According to r2SCAN, AlB$_{5}$N$_{4}$P$_{2}$ (space group P3m1) has a conduction-band effective mass of 0.80 m₀. According to PBE, Ta2O5 (space group C2/m) (+2% biaxial strain in the (100) plane, other dimensions held) has a conduction-band effective mass of 0.73 m₀. According to AM05, ZnPt$_{3}$O$_{6}$ (space group Cmmm) (remark: doubtful: the gap is so narrow that the bands may be inverted) has a conduction-band effective mass of 1.32 m₀. According to PBE, ordered In$_{0.5}$Ga$_{1.5}$O$_{3}$ (space group Cm) (uniaxially strained by +2.4% along [001]) (remark: doubtful: the differences between the cells may be largely numerical noise or rounding) has a conduction-band effective mass of 0.20 m₀. According to PBEsol, Ni$_{3}$Cs$_{2}$P$_{2}$I$_{2}$ (space group Fmm2) (-0.5% equibiaxial strain in (100)) has a conduction-band effective mass of 0.76 m₀. At the revPBE+D3(BJ) level, HgSrPBr (space group Pmm2) shows a conduction-band effective mass of 0.30 m₀. At the r2SCAN level, Pb2ZrTiO6 (space group Pmm2) (-1% biaxial strain in the (001) plane) (remark: doubtful) shows a conduction-band effective mass of 1.17 m₀. At the PBEsol level, SnHfSr$_{2}$O$_{6}$ (space group P4/mmm) shows a conduction-band effective mass of 0.32 m₀. At the WC level, a two-dimensional crystal of plumbous oxide (PbO) shows a conduction-band effective mass of 0.38 m₀. At the PBE level, cubic perovskite yttrium monoaluminate (at 2.5 gigapascals) shows a conduction-band effective mass of 0.45 m₀. According to r2SCAN, Ga$_{2}$ScBN$_{4}$ (space group P3m1) has a conduction-band effective mass of 0.78 m₀. According to PBEsol, ordered Cd$_{0.4}$Mg$_{0.6}$S$_{0.6}$Se$_{0.4}$ (space group R3m) has a conduction-band effective mass of 0.18 m₀. According to PBEsol, Hf$_{2}$BiKO$_{6}$ (space group Amm2) (at 5 gigapascals) has a conduction-band effective mass of 1.03 m₀. In the lab, CuCl (F-43m) shows an electron mass of 0.5 m_e (quoted handbook value). At the PBE level, zinc-blende copper monochloride shows a conduction-band effective mass of 0.22 m₀. At the PBEsol level, Ga$_{2}$InLuO$_{6}$ (space group R3) shows a conduction-band effective mass of 0.25 m₀. According to LAK, ordered Mg$_{0.75}$Zn$_{0.25}$O (space group Pm$\bar{3}$m) has a conduction-band effective mass of 0.31 m₀. At the PBE+D4 level, ordered BiSbSe$_{1.5}$Te$_{1.5}$ (space group R3m) ((0001)-plane biaxial strain: -3%, cell clamped out of plane) (remark: doubtful: the gap is so narrow that the bands may be inverted) shows a conduction-band effective mass of 0.11 m₀. According to r2SCAN+rVV10, SnZrPb$_{2}$O$_{6}$ (space group P4/mmm) has a conduction-band effective mass of 0.29 m₀. According to PBEsol, AlBN$_{2}$ (space group P3m1) (uniaxially strained by -3% along [11$\bar{2}$0], zero transverse strain) has a conduction-band effective mass of 0.49 m₀. According to PBE+U, VLiCs$_{2}$O$_{4}$ (space group Cmc2$_{1}$) (remark: doubtful) has a conduction-band effective mass of 3.76 m₀. Experimentally, unstrained AlAs (zinc blende, F-43m) has an electron mass of 0.71 m_e (density-of-states). At the RPBE level, B3 aluminium arsenide (uniaxially strained by +1.5% along [111]) shows a conduction-band effective mass of 0.33 m₀. According to r2SCAN+rVV10, Hf$_{2}$N$_{2}$S (space group P6$_{3}$/mmc) (-3% equibiaxial strain in (0001)) has a conduction-band effective mass of 0.40 m₀. According to PBE, hexagonal lanthanum sesquioxide (remark: doubtful) has a conduction-band effective mass of 1.50 m₀. At the GLLB-SC level, ordered ZnS$_{0.25}$Se$_{0.5}$Te$_{0.25}$ (space group Pmm2) (uniaxially strained by +2% along [100]) shows a conduction-band effective mass of 0.14 m₀.